Benchmark for double perovskite LiLa2SbO6

### Volume
| source | value | notes |
|---|---|---|
| MACE-MPA-0 (machine-learned potential) | 13.2 Å³/atom | calculated |
| r2SCANh | 12.78 Å³/atom | calculated |
| PBEsol | 12.72 Å³/atom | calculated |
| r2SCAN | 12.87 Å³/atom | calculated |
| HSE06 | 12.9 Å³/atom | calculated |
| PBE | 13.31 Å³/atom | calculated |
| experiment | 12.81 Å³/atom | diffraction |